Computed values

Q: What does r2SCAN+rVV10 give for InAlS<sub>3</sub> (No. 169)?
A: The E<sub>f</sub> is -1.02 eV per atom.

Task: estimate the r2SCAN+rVV10 result for Ta<sub>2</sub>Cr (No. 136).
Answer: E<sub>f</sub> 0.08 eV per atom

Task: estimate the r2SCAN result for Tm<sub>3</sub>Co<sub>2</sub>Si<sub>7</sub> (No. 65).
Answer: E<sub>f</sub> -0.64 eV per atom

Q: What does r2SCAN give for Pd<sub>7</sub>Se<sub>4</sub> (No. 18)?
A: The E<sub>f</sub> is -0.30 eV per atom.

Task: estimate the r2SCAN result for Na<sub>6</sub>MgAl<sub>4</sub>Si<sub>13</sub>O<sub>36</sub> (No. 5).
Answer: E<sub>f</sub> -2.96 eV per atom

Task: estimate the r2SCAN result for HfAl (Pnma).
Answer: E<sub>f</sub> -0.39 eV per atom
In the lab, HfAl (Cmcm) shows a formation enthalpy of -79.79 kJ/mol, or -0.4135 eV/atom (direct synthesis calorimetry).

Task: estimate the r2SCAN result for ordered ZnTe<sub>0.25</sub>Se<sub>0.5</sub>S<sub>0.25</sub> (No. 121).
Answer: E<sub>f</sub> -0.79 eV per atom

Task: estimate the r2SCAN result for double perovskite La<sub>2</sub>MgIrO<sub>6</sub>.
Answer: E<sub>f</sub> -2.79 eV per atom

Q: What does r2SCAN+rVV10 give for Zr<sub>2</sub>Co<sub>2</sub>In (No. 127)?
A: The E<sub>f</sub> is -0.35 eV per atom.

Task: estimate the r2SCAN+rVV10 result for Pt<sub>2</sub>S<sub>3</sub> (No. 166).
Answer: E<sub>f</sub> -0.40 eV per atom

Task: estimate the r2SCAN result for Sc<sub>2</sub>SbS (No. 166).
Answer: E<sub>f</sub> -1.56 eV per atom

Task: estimate the r2SCAN result for CaSc<sub>2</sub>O<sub>4</sub> (No. 62).
Answer: E<sub>f</sub> -3.70 eV per atom

Q: What does r2SCAN give for EuAuIn2 (Cmcm)?
A: The E<sub>f</sub> is -0.65 eV per atom.

Q: What does r2SCAN give for Sn<sub>7</sub>Ge<sub>16</sub>WO<sub>48</sub> (No. 5)?
A: The E<sub>f</sub> is -1.75 eV per atom.

Task: estimate the r2SCAN+rVV10 result for Sc<sub>2</sub>PtSn (No. 11).
Answer: E<sub>f</sub> -1.05 eV per atom

Q: What does r2SCAN+rVV10 give for CuAu-ordered InGaSb2 (P-4m2)?
A: The E<sub>f</sub> is -0.18 eV per atom.

Q: What does r2SCAN give for EuGaSi (P-6m2)?
A: The E<sub>f</sub> is -0.64 eV per atom.

Q: What does PBEsol give for TiPtAl (No. 194)?
A: The E<sub>f</sub> is -0.92 eV per atom.

Task: estimate the r2SCAN result for CaSc<sub>5</sub>Pd<sub>6</sub> (No. 65).
Answer: E<sub>f</sub> -0.86 eV per atom

Q: What does r2SCAN give for ThRh<sub>2</sub>In<sub>2</sub> (No. 36)?
A: The E<sub>f</sub> is -0.73 eV per atom.

Q: What does r2SCAN+rVV10 give for AgCdAlTe<sub>3</sub> (No. 8)?
A: The E<sub>f</sub> is -0.42 eV per atom.

Q: What does r2SCANh give for Cu4TiS4 (I-42m)?
A: The E<sub>f</sub> is -0.78 eV per atom.

Q: What does r2SCAN give for Sc2Mn3Si (P63/mmc) (no spin)?
A: The E<sub>f</sub> is -0.17 eV per atom.

Task: estimate the r2SCAN result for Ba<sub>2</sub>Cd<sub>2</sub>(PO<sub>4</sub>)<sub>2</sub>(TeO<sub>3</sub>) (No. 14).
Answer: E<sub>f</sub> -2.33 eV per atom